DFT results

ordered Mg0.5Cd0.5BeTe2 (Pc, no. 7); hybrid DFT (HSE06); calculated band-gap energy: 2.82 eV
In8Ga6AlMoF32 (P-1, no. 2); hybrid DFT (HSE06); calculated band-gap energy: 3.35 eV
Ba3Sn2RuO9 (P4/mmm, no. 123); DFT (r2SCAN); calculated band-gap energy: 0.00 eV
Sm3Sc(HO2)(SeO4)4(OH)3·4H2O (P1, no. 1); r²SCAN+rVV10 (remark: 4f levels left out); calculated band-gap energy: 3.39 eV
Na3NbO4 (P2/c, no. 13); hybrid DFT (HSE06); calculated band-gap energy: 5.56 eV
tetragonal CdP2; hybrid DFT (HSE06); calculated band-gap energy: 2.14 eV; vs experiment: band gap = 2.02 eV (single crystal, 293 K)
CaLaAlGeO6 (R3, no. 146); DFT (r2SCAN); calculated band-gap energy: 4.60 eV
Li2In (Cmcm, no. 63); DFT (r2SCAN); calculated band-gap energy: 0.00 eV
Cu2Ti5O11 (P-1, no. 2); hybrid DFT (HSE06); calculated band-gap energy: 2.31 eV
Zr2O3(OH)2 (P2_1/c, no. 14); hybrid DFT (HSE06); calculated band-gap energy: 5.59 eV
HfGeO4 (I41/amd); GW (G₀W₀@r²SCAN); calculated band-gap energy: 6.95 eV
DyTaO4 (P2/c, no. 13); hybrid DFT (HSE06) (remark: 4f levels left out); calculated band-gap energy: 5.69 eV
MnAl7Nb8O31F (Pm); hybrid DFT (HSE06); calculated band-gap energy: 2.86 eV
wurtzite InSb (P6_3mc, no. 186); hybrid DFT (HSE06); calculated band-gap energy: 0.36 eV; vs experiment: InSb (ZnS type, F-43m): band gap = 0.17 eV (298 K)
Ba6Hf5TiO18 (Amm2, no. 38); hybrid DFT (HSE06); calculated band-gap energy: 4.53 eV
Rb2Y3BO4N2 (R-3m, no. 166); DD-r²SCANH with spin-orbit coupling; calculated band-gap energy: 5.41 eV